{"formula": "orthorhombic ordered Sn₀.₂₅Ge₀.₇₅O₂", "sg": "Cmmm", "case": "neutral Sn-on-Ge antisite (site 1 of 2), 24-atom cell, from the pure elements", "xc": "MACE-MPA-0 (machine-learned potential)", "E_form [eV]": 0.20}
{"formula": "monoclinic ordered BiBr₀.₅I₂.₅", "sg": "Cm", "case": "nanosheet, 4 layers", "xc": "hybrid DFT (HSE06)", "calculated lowest direct bandgap [eV]": 2.846}
{"formula": "wurtzite InAs", "sg": "P6₃mc", "case": "neutral O interstitial defect, 36-atom cell, As-rich", "xc": "DFT-PBEsol", "E_form [eV]": -0.82}
{"formula": "low cristobalite (SiO₂)", "case": "(100) slab, 10.1 Å film", "xc": "DFT-PBEsol", "E_vac − E_CBM [eV]": 4.55, "observed": "SiO2 (amorphous): electron affinity 0.9 eV (300 K, approximate)"}
{"formula": "orthorhombic MoReS₂Te₂", "sg": "Imm2", "case": "Bi-on-Re substitution, 1 in 4", "xc": "DFT (LDA)", "electronic DOS in a window of about ±0.4 eV centered on the Fermi energy [states/eV per atom]": 0.453}
{"formula": "NaCl-type InP", "case": "neutral In-on-P antisite, 32-atom cell, In-rich", "xc": "DFT-PBEsol", "remark": "doubtful", "E_form [eV]": 0.24}
{"formula": "trigonal GaAlNP", "sg": "P3m1", "case": "(11-20) slab, 5.2 Å film", "xc": "SevenNet-l3i5 (machine-learned potential)", "surface formation energy [J m-2]": 0.58}
{"formula": "orthorhombic ordered Hf₀.₂₅Zr₀.₂₅Ti₀.₅O₂", "sg": "Imm2", "case": "vanadium-on-Ti substitution (site 2 of 2), 1 in 6", "xc": "DFT-PBEsol", "cell parameter a [angstrom]": 6.657, "cell length b [angstrom]": 6.669, "lattice constant c [angstrom]": 6.154, "average bond length at the dopant site (6 nearest neighbors) [angstrom]": 1.946, "lattice volume change on a per-atom basis [%]": -0.463}
{"formula": "zinc-blende CdTe", "sg": "F-43m", "case": "(110) slab, 13.8 Å film", "xc": "GLLB-SC", "calculated band-gap energy [eV]": 2.19, "observed": "bulk CdTe (F-43m): band gap 1.44 eV"}
{"formula": "ordered Sn₀.₅Ge₀.₅O₂", "case": "nanosheet", "xc": "PW91", "ionization potential [eV]": 8.47}
{"formula": "trigonal AlB₂N₃", "sg": "P3m1", "xc": "HSE06@PBE", "calculated lowest direct bandgap [eV]": 5.640}
{"formula": "tetragonal CoFe₃", "sg": "P4/mmm", "xc": "DFT-PBE", "electronic DOS in a window of about ±0.2 eV centered on the Fermi energy [states/eV per atom]": 0.649, "Fermi-surface average of v_F [10⁵ m/s]": 3.122, "spin polarization around the Fermi energy [%]": 9.45, "max. atomic spin moment m_s [μB]": 2.559}
{"formula": "rhombohedral BeGeAs₂", "sg": "R3m", "case": "(11-20) slab, 7.6 Å film", "xc": "PW91", "ionization potential [eV]": 4.97}
{"formula": "rhombohedral ordered ZnSe₀.₅Te₀.₅", "sg": "R3m", "case": "(11-20) slab, 4.1 Å film", "xc": "DFT (r2SCAN)", "surface formation energy [J m-2]": 0.26}
{"formula": "trigonal TaMoS₃Te", "sg": "P3m1", "case": "neutral vacant Te site, 24-atom cell", "xc": "r²SCAN+rVV10", "remark": "doubtful", "electronic DOS in a window of about ±0.4 eV centered on the Fermi energy [states/eV per atom]": 0.429}
{"formula": "hexagonal MoN", "sg": "P6₃/mmc", "case": "(11-20) slab, 5.6 Å film", "xc": "DFT (LDA)", "electronic DOS in a window of about ±0.2 eV centered on the Fermi energy [states/eV per atom]": 0.571}
{"formula": "tetragonal WTiO₄", "sg": "I-4m2", "case": "(100) slab, 7.9 Å film", "xc": "DFT-PBEsol", "electronic DOS in a window of about ±0.2 eV centered on the Fermi energy [states/eV per atom]": 0.144}
{"formula": "trigonal Cd₂PI", "sg": "P3m1", "xc": "PET-MAD-S 1.6 (machine-learned potential)", "atomic volume [Å3/atom]": 31.9}
{"formula": "orthorhombic CoCuGaAs", "sg": "Pmn2₁", "xc": "DFT-PBE", "electronic DOS in a window of about ±0.4 eV centered on the Fermi energy [states/eV per atom]": 0.449}
{"formula": "δ′-NbN", "sg": "P63/mmc", "case": "(10-10) surface, 10.3 Å film", "xc": "DFT (LDA)", "E_vac − E_F [eV]": 3.34, "observed": "NbN (phase not stated): work function 3.92 eV"}
{"formula": "CuPt-ordered InAs₀.₅Sb₀.₅", "sg": "R3m", "case": "(11-20) slab, 4.5 Å film", "xc": "DFT (r2SCAN)", "ionization potential [eV]": 5.17}
{"formula": "tetragonal Cu₂As", "sg": "P4/nmm", "case": "(001) slab, 17.8 Å film", "xc": "PBEsol+D3(BJ)", "E_vac − E_F [eV]": 4.83}
{"formula": "trigonal ordered In₀.₅Ga₀.₅Se", "sg": "P3m1", "case": "nanosheet, 1 layer", "xc": "r²SCAN+D3(BJ)", "remark": "doubtful", "E_vac − E_CBM [eV]": 4.09}
{"formula": "triclinic BiSb₃S₃Te₃", "sg": "P1", "case": "neutral native Sb interstitial, 30-atom cell", "xc": "r²SCAN+D4", "calculated E_LUMO − E_HOMO [eV]": 0.000}
{"formula": "orthorhombic ordered Zr₀.₅Ti₀.₅O₂", "sg": "Pmma", "case": "(100) slab, 7.8 Å film", "xc": "DFT-PBE", "E_vac − E_CBM [eV]": 4.22}
{"formula": "Ni4GeSi", "sg": "Pmn21", "case": "(010) surface, 15.0 Å film", "xc": "DFT-PBEsol", "surface formation energy [J m-2]": 2.17}
{"formula": "TiSiN2O", "sg": "P1", "case": "neutral N vacancy (next to 1 Si and 2 Ti), 30-atom cell", "xc": "DFT-PBE", "calculated width of the largest electronic gap close to E_F [eV]": 1.631, "calculated E_LUMO − E_HOMO [eV]": 0.392}
{"formula": "YSc3InN5", "sg": "Cm", "case": "neutral Li interstitial, 30-atom cell, from the pure elements", "xc": "PET-OMat-S (machine-learned potential)", "E_form [eV]": 1.94}
{"formula": "monoclinic BeZnSTe", "sg": "Cm", "case": "(010) slab, 7.7 Å film", "xc": "DFT-PBEsol", "mean nearest-neighbour distance [angstrom]": 2.214, "vertical distance between the film's topmost and bottommost nuclei [angstrom]": 6.628, "separation of the closest pair of atoms [angstrom]": 2.032}
{"formula": "orthorhombic NiGe", "case": "(001) slab, 11.7 Å film", "xc": "DFT-PBE", "electronic DOS in a window of about ±0.2 eV centered on the Fermi energy [states/eV per atom]": 0.485}
{"formula": "C15 TaCo₂", "sg": "Fd-3m", "case": "Ni-on-Co substitution, 1 in 16", "xc": "DFT-PBE", "cell parameter a [angstrom]": 6.721, "average bond length at the dopant site (6 nearest neighbors) [angstrom]": 2.383, "lattice volume change on a per-atom basis [%]": 0.126}
{"formula": "trigonal Cs₂PtC₂", "sg": "P-3m1", "case": "(11-20) slab, 8.6 Å film", "xc": "DFT (r2SCAN)", "surface formation energy [J m-2]": 0.35}